Compound  Symmetry  Case  Functional  Remark  Result  experimental value
monoclinic TiNbMo2  C2/m  -  GGA-PBEsol  -  average distance from the Ti site to its 8 nearest neighbors 2.741 Å  -
orthorhombic SnSi2  Imma  -  SevenNet-l3i5 (machine-learned potential)  -  V/N 24.7 Å³/atom  -
hexagonal HfTiN2  P-6m2  -  PET-OMAD-S (machine-learned potential)  -  V/N 10.3 Å³/atom  -
CdSnSe2  P4mm  -  DFT-LDA  doubtful: it includes the strain energy of another functional's geometry  enthalpy of formation -0.17 eV per atom  -
tetragonal B2NAs  P-4m2  -0.5% biaxial strain in the (110) plane  HSE06 hybrid DFT  -  calculated minimum direct band gap 0.877 eV  -
orthorhombic WMoN2  Imm2  +1.6% biaxial strain in the (010) plane, other dimensions held  GGA-PBEsol  -  electronic density of states near the Fermi level (within about 0.2 eV) 0.430 states/eV per atom; strain energy 13.02 meV atom⁻¹; mean in-plane stress (negative in compression) 12.98 GPa  -
hexagonal Cu2InAlO4  P-6m2  +1% uniaxial strain along [0001]  GGA-PBEsol  -  strain energy 1.281 meV atom⁻¹; uniaxial stress (tension positive) 3.641 GPa  -
trigonal CdZnSe2  P3m1  -  HSE06 hybrid DFT  -  calculated minimum direct band gap 1.320 eV  CdZnSe2 (alloy, F-43m): band gap = 2.1 eV (experimental value quoted from Adachi's 2009 compilation)
monoclinic Zn3S2Se  Cc  -2.4% uniaxial strain along [100]  DFT-LDA  -  unit-cell parameter a 6.422 Å; b-axis lattice constant 11.52 Å; unit cell dimension c 6.555 Å; crystallographic density D_x 4.888 g/cc; mean NN distance 2.297 Å; shortest center-to-vertex distance in the Zn coordination polyhedron 2.272 Å  -
hcp titanium  -  +1% biaxial strain in the (0001) plane  MACE-MPA-0 (machine-learned potential)  without LO-TO splitting  maximum zone-center phonon frequency (no LO-TO splitting) 112 cm^-1  -
hexagonal ThGa2  P6/mmm  +0.75% biaxial strain in the (0001) plane  r2SCAN meta-GGA  -  frequency of the lowest Γ-point optical mode (negative values denote imaginary frequencies) 30.72 cm^-1  -
orthorhombic BaCoSO  Cmcm  +1% biaxial strain in the (100) plane  PBEsol+U  -  magnetic moment per atom 0.75 Bohr magnetons per atom  -
orthorhombic Ru3Co  Pmm2  -  vdW-DF2  -  electronic density of states near the Fermi level (within about 0.2 eV) 1.190 states/eV per atom; spin polarisation in the vicinity of the Fermi level -1.23 %; largest atomic spin magnetic moment 0.975 μ_B  -
orthorhombic RDP  -  -  GGA-PBE  -  V/N 14.1 Å³/atom  volume = 13.04 Å³/atom (diffraction)
hexagonal Ca2AgAuP2  P-6m2  -  r2SCAN meta-GGA  doubtful  electronic density of states near the Fermi level (within about 0.2 eV) 0.019 states/eV per atom  -
rhombohedral Al8P7Sb  R3m  -  DFT-LDA  -  V/N 20.9 Å³/atom  -